Computed values

| formula | symmetry | method | V/N [Å^3/atom] | experimental value |
|---|---|---|---|---|
| LiMgAs | F-43m | HSE06 | 20 | - |
| Mg2Ru4IrSi3 | R-3m | r2SCAN | 13 | - |
| Na3Mn2AuO6 | P-1 | r²SCAN+U+rVV10 | 11 | - |
| FeVO4 | Cmcm | PBE+U | 12 | volume = 11.86 Å³/atom (diffraction) |
| KAuBr2 | Pa-3 | r2SCAN | 34 | - |
| Na3TlF6 | C2/m | r2SCAN | 16 | - |
| Lu2Ni3P4 | P-4m2 | r2SCAN | 15 | - |
| Li8SnO6 | R-3 | PBE | 9 | volume = 8.77 Å³/atom (diffraction) |
| RbLu3O5 | R3m | r²SCAN+rVV10 | 14 | - |
| hexagonal YSF | - | HSE06 | 20 | volume = 19.88 Å³/atom (diffraction) |
| La5NiSe4 | R-3m | r²SCAN+rVV10 | 28 | - |
| Li5AsF2 | P4/nmm | r2SCAN | 11 | - |
| CaIBr | P3m1 | PBE | 42 | - |
| Bi2CoFeO6 | P1 | r²SCAN+U | 12 | - |
| Lu2Ni5Zn12 | R-3m | r2SCAN | 14 | - |
| FeO | Fddd | r²SCAN+U | 15 | FeO (R-3m): volume = 10.04 Å³/atom (12 K, diffraction) |
| Ti4Nb9 | I4/m | r2SCAN | 18 | - |
| CrGe2O6 | P42/mnm | r²SCAN+U | 9 | - |
| ZnTiN2 | Pna21 | HSE06 | 12 | - |
| RuReO4 | P2/c | r2SCAN | 10 | - |
| LaPtSb | P63mc | r²SCAN+rVV10 | 26 | - |
| BaCrO3 | P63/mmc | r2SCAN | 14 | - |
| Sr4FeO5 | Immm | r²SCAN+rVV10 | 16 | - |
| Ba2MnSbO6 | I4/mmm | PBE | 14 | - |